Calculated properties

formula; space group; system; theory; remark; result; experiment
monoclinic Ge₅SiN₈; Pm; -; HSE06@PBE; -; "calculated largest gap near E_F 3.712 eV; calculated energy of the lowest unoccupied state relative to the highest occupied state 3.712 eV"; -
Ga3AlN4; P-43m; -; hybrid DFT (HSE06); -; "calculated largest gap near E_F 3.663 eV; calculated energy of the lowest unoccupied state relative to the highest occupied state 3.663 eV"; Ga3AlN4 (alloy, P63mc): band gap = 3.95 eV (film, 106 nm, 300 K, spectroscopic ellipsometry)
rhombohedral InAlPAs; R3m; -; mBJ; -; "calculated largest gap near E_F 2.083 eV; calculated energy of the lowest unoccupied state relative to the highest occupied state 2.083 eV"; -
trigonal MgCd₃Zn₂Te₆; P3m1; Bi_{Te} (site 6 of 6), substituted fraction x = 1/18; DFT-LDA; doubtful: the moment doesn't fit the electron count, so bands are partly filled on this k-mesh; "calculated largest gap near E_F 0.596 eV; calculated energy of the lowest unoccupied state relative to the highest occupied state 0.000 eV"; -
graphite (C); P63/mmc; Si substituting for C (site 1 of 2), 1 in 36; DFT-LDA; doubtful: the k-points may have missed a band edge, or a crossing of bands; "calculated largest gap near E_F 0.210 eV; calculated energy of the lowest unoccupied state relative to the highest occupied state 0.210 eV"; undoped C (graphite, P63/mmc): band gap = 0.0 eV (0 K)
AlPS2Se2; P-4; -; r2SCAN+rVV10; -; "calculated largest gap near E_F 1.978 eV; calculated energy of the lowest unoccupied state relative to the highest occupied state 1.978 eV"; -
monoclinic Bi₃SbSe₂Te₄; Cm; -; r2SCAN+D4; -; "calculated largest gap near E_F 0.731 eV; calculated energy of the lowest unoccupied state relative to the highest occupied state 0.731 eV"; -
rhombohedral NaNCO; R3m; Li_{Na}, substituted fraction x = 1/8; DFT (r2SCAN); -; "calculated largest gap near E_F 5.041 eV; calculated energy of the lowest unoccupied state relative to the highest occupied state 5.041 eV"; -
orthorhombic KMgAs; Pmmn; Bi_{Mg}, ε_biaxial = -3%, strain plane (100) in the ordered-cell basis, doping level 1/8; PBEsol0; -; "calculated largest gap near E_F 1.151 eV; calculated energy of the lowest unoccupied state relative to the highest occupied state 0.000 eV"; -
monoclinic Hf₂Sn₂S₇Se; Cm; -; hybrid DFT (HSE06); -; "calculated largest gap near E_F 1.017 eV; calculated energy of the lowest unoccupied state relative to the highest occupied state 1.017 eV"; -
orthorhombic MgZn₂Te₃; Imm2; -; r2SCAN+rVV10; -; "calculated largest gap near E_F 2.143 eV; calculated energy of the lowest unoccupied state relative to the highest occupied state 2.143 eV"; -
orthorhombic Li₄AlTaO₆; Amm2; neutral Va_{Li} (5-fold site), cell size N_atoms = 36; DFT (PBEsol); -; "calculated largest gap near E_F 3.163 eV; calculated energy of the lowest unoccupied state relative to the highest occupied state 0.000 eV"; -
tetragonal SiO₂; I4/mcm; B_{Si}, substituted fraction x = 1/8; PBE+D3(BJ); -; "calculated largest gap near E_F 4.682 eV; calculated energy of the lowest unoccupied state relative to the highest occupied state 0.184 eV"; undoped SiO2 (quartz, P3121): band gap = 9.0 eV (approximate)
Ga3AlAs4; P-4m2; Si substituting for Ga (site 1 of 2), under +1% of biaxial strain in the (001) plane, 1 in 12; r2SCAN+D3(BJ)-ATM; -; "calculated largest gap near E_F 1.007 eV; calculated energy of the lowest unoccupied state relative to the highest occupied state 0.000 eV"; Ga0.75Al0.25As (alloy, F-43m): band gap = 1.81 eV (film, 300 K, direct, reflectivity)
triclinic In₆P₅Sb; P1; -; DFT (r2SCAN); -; "calculated largest gap near E_F 0.328 eV; calculated energy of the lowest unoccupied state relative to the highest occupied state 0.328 eV"; In6P5Sb (alloy, F-43m): band gap = 1.03 eV (film, 10 K, fit to optical absorption spectrum)
monoclinic Mg₄ZnCdO₆; Pm; neutral Va_{Mg} (site 2 of 4), cell size N_atoms = 24; DFT (r2SCAN); -; "calculated largest gap near E_F 2.787 eV; calculated energy of the lowest unoccupied state relative to the highest occupied state 0.000 eV"; -
monoclinic In₃Ga₂AlP₆; Cm; -; DFT (PBE); -; "calculated largest gap near E_F 0.844 eV; calculated energy of the lowest unoccupied state relative to the highest occupied state 0.844 eV"; -
Al4NPAs2; Cm; -; hybrid DFT (HSE06); -; "calculated largest gap near E_F 0.662 eV; calculated energy of the lowest unoccupied state relative to the highest occupied state 0.662 eV"; -
monoclinic Ge₃Sn₃N₈; Pm; Sb_{Ge} (site 1 of 3), substituted fraction x = 1/6; DFT (PBE); -; "calculated largest gap near E_F 0.503 eV; calculated energy of the lowest unoccupied state relative to the highest occupied state 0.000 eV"; -
rhombohedral SbNiO₃; R3; -; DFT (PBE); -; "calculated largest gap near E_F 0.828 eV; calculated energy of the lowest unoccupied state relative to the highest occupied state 0.828 eV"; -
monoclinic In₃GaP₃As; Cm; Cd_{In} (site 2 of 3), substituted fraction x = 1/12; DFT (r2SCAN); -; "calculated largest gap near E_F 0.787 eV; calculated energy of the lowest unoccupied state relative to the highest occupied state 0.000 eV"; -
zincblende InP; F4̄3m; neutral Va_{P}, cell size N_atoms = 32; hybrid DFT (HSE06); doubtful: the step to a band edge, which was taken from another method's bands, may not hold here; calculated largest gap near E_F 1.269 eV; undoped InP (F-43m): band gap = 1.3 eV (300 K)
trigonal HfZr₂S₆; P3̄m1; neutral Zr_{Hf}, cell size N_atoms = 36; DFT (PBEsol); -; "calculated largest gap near E_F 0.785 eV; calculated energy of the lowest unoccupied state relative to the highest occupied state 0.785 eV"; -
monoclinic Mg₄ZrTiO₈; C2/m; neutral Oᵢ, cell size N_atoms = 28; DFT (PBEsol); -; "calculated largest gap near E_F 2.808 eV; calculated energy of the lowest unoccupied state relative to the highest occupied state 2.808 eV"; -